monoclinic InBiSb2Te6 [Cm, no. 8] / PBE+D3(BJ) (remark: doubtful) / density of states N(E) averaged over approximately E_F ± 0.2 eV 0.070 states/eV per atom
orthorhombic platinum monosilicide [Pnma, no. 62], point defect Si_Pt^{0}, 32-atom supercell / DFT-r2SCAN / density of states N(E) averaged over approximately E_F ± 0.4 eV 0.266 states/eV per atom
SnSSe [C2/m], sheet, 1 layer / r²SCAN+rVV10 / electron affinity 5.22 eV
cubic In4CN3 [Pm-3m, no. 221] / DFT-PBEsol / unit-cell parameter a 4.679 Å
trigonal elemental selenium [P3_221, no. 154] / DFT-PBEsol / calculated max. energy gap near E_F 0.362 eV / calculated energy separation between the highest filled and lowest empty states 0.362 eV [experiment: band gap = 1.8 eV (grey (trigonal))]
rhombohedral CdCaF4 [R-3m, no. 166], point defect Al_Ca, 1 in every 4 substituted / DFT-PBE / unit-cell parameter a 3.919 Å / unit-cell edge length c 19.32 Å / average of the 8 shortest interatomic distances from the doping site 2.222 Å / ΔV_atom/V_atom 2.694 %
orthorhombic Ge2NI [Pmn2_1, no. 31], ultrathin sheet, 1L / HSE06@PBE / ionization potential (IP) 5.44 eV
cubic Zn3V [Pm-3m, no. 221] / DFT-r2SCAN / density of states N(E) averaged over approximately E_F ± 0.4 eV 0.491 states/eV per atom
trigonal SnSi2Ge3 [P3m1, no. 156] / PET-OMAD-S (machine-learned potential) / C44 29.20 GPa
triclinic ordered GaAlSi0.25Ge0.75O5 [P1, no. 1] / DFT-r2SCAN / calculated E_g 4.02 eV
rhombohedral CuMgO3 [R-3, no. 148], (0001) face, thickness t = 13.7 Å / DFT-r2SCAN / average nearest-neighbor distance 1.905 Å / film thickness measured between the outermost atomic centers 11.36 Å / min. internuclear distance 1.832 Å
Li2HfF6 [P-31m], (10-10) surface, 17.2 Å film / DFT-r2SCAN / calculated E_g 8.36 eV
tetragonal In2BP2As [I-4m2, no. 119] / DFT-PBE (remark: doubtful: it includes the strain energy of another functional's geometry) / enthalpy of formation 0.11 eV atom⁻¹
monoclinic VTi2HfO8 [Pm, no. 6], point defect v_Ti^{0} (site 1 of 2), 24-atom supercell / DFT-HSE06 / calculated max. energy gap near E_F 1.753 eV / calculated energy separation between the highest filled and lowest empty states 1.753 eV / total magnetization of the cell 2 Bohr magnetons / largest on-site spin moment 0.683 Bohr magnetons
monoclinic In3Se2S [Cm, no. 8], ultrathin sheet, 2 ML / HSE06@PBE / calculated minimum direct band gap 1.874 eV
orthorhombic B3N2P [Imm2, no. 44], (100) face, thickness t = 5.5 Å / HSE06@PBE / ionization potential (IP) 6.53 eV
hexagonal Hf3Sc [P6_3/mmc, no. 194], point defect Ti_Sc, 1 in every 6 substituted / DFT-PBE / substitution energy E_sub 0.12 eV
Mg2SiO4 [Pbam], (010) surface, 13.2 Å film / MACE-MPA-0 (machine-learned potential) / specific surface energy 1.43 J m⁻²
CuPt-type In0.5Ga0.5As, point defect In_As^{0} (next to 1 Ga and 3 In), 28-atom supercell / DFT-PBEsol / mean outward displacement of first-shell atoms from the defect site 0.101 Å / greatest distance moved by any host atom 0.214 Å
hcp cobalt metal, (0001) face, thickness t = 14.1 Å / DFT-PBE / work function 4.95 eV [experiment: work function = 5.1 eV (hcp, (0001) face, 300 K, photoemission)]
hexagonal KAs4O6Cl [P6/mmm, no. 191], point defect Si_As, 1 in every 12 substituted / RPBE / calculated max. energy gap near E_F 1.929 eV / calculated energy separation between the highest filled and lowest empty states 1.929 eV
Sn3SeS2O3, ultrathin sheet / PET-OMat-S (machine-learned potential) / mixing energy relative to isostructural Sn3Se4S2 and Sn3S2O4 sheets 36.84 meV per atom
FePtNi2 [Imma], (110) surface, 8.5 Å film / DFT-PBEsol / work function 5.28 eV
hexagonal SbNbS4 [P-6m2, no. 187] / r²SCAN+D3(BJ)-ATM+SOC / density of states N(E) averaged over approximately E_F ± 0.4 eV 0.511 states/eV per atom